Calculated properties

crystal  space group  case  functional  calculated smallest direct gap [eV]  measured
MgZnO2  I41/amd  at 5 GPa  DFT-HSE06  5.097  MgZnO2 (alloy, P63mc): band gap 4.5 eV (film)
YSc<sub>4</sub>GaN<sub>6</sub>  Pmmm  -  HISS  1.914  -
Ba<sub>2</sub>CaS<sub>3</sub>  P-3m1  -  DFT-HSE06  3.449  -
Ba<sub>2</sub>SrAs<sub>2</sub>  P-3m1  +1.5% (0001) biaxial strain, out-of-plane dimension fixed  DFT-PBEsol  0.485  -